Computed values

At the hybrid DFT (HSE06) level, LiAgSe (P4/nmm, No. 129) shows a calculated band gap Eg of 1.60 eV. According to DFT (r2SCAN), PbHfO3 (Ima2, No. 46) has an optical permittivity ε_opt of 5.48, a lowest optical phonon frequency at Γ of -13 cm^-1 and a highest phonon frequency at Γ with the non-analytical term correction of 804 cm^-1. According to hybrid DFT (HSE06), BaS2 (C2/c, No. 15) has a calculated band gap Eg of 2.72 eV. In experiments on BaS2 (C2/c), the band gap is 2.72 eV (nanostructure, diffuse reflectance). According to r2SCAN+rVV10, Tl2I3O3 (Cm) has a formation energy of -0.54 eV per atom. According to DFT (r2SCAN), CaO (P63/mmc, No. 194) has a volume of 13.8 A^3/atom. In experiments on CaO (Fm-3m), the volume is 13.94 Å³/atom (298 K, diffraction). At the DFT (r2SCAN) level, YMgAl (P-62m) shows a calculated density of 3.27 g/cm3, an energy above the convex hull of competing phases of -18 meV atom⁻¹, a cohesive energy of the solid of 3.51 eV per atom and a total density of states (TDOS) at EF of 0.16 per eV per atom. According to r2SCAN+rVV10, Y2PbC (P63/mmc, No. 194) has an energy width of the hyperbolic regime of 0.55 eV, a C* of 10, a color coordinate L* of 76, an a* value of -2, a yellowness (b*) of 10 and a smallest principal plasma frequency ħω_p of 1.29 eV. At the DFT (r2SCAN) level, D024 TiPd3 (P63/mmc, No. 194) shows a calculated density of 10.33 g/cm3, an energy above the convex hull of competing phases of -83 meV atom⁻¹, a cohesive energy of the solid of 4.90 eV per atom and a total density of states (TDOS) at EF of 0.31 per eV per atom.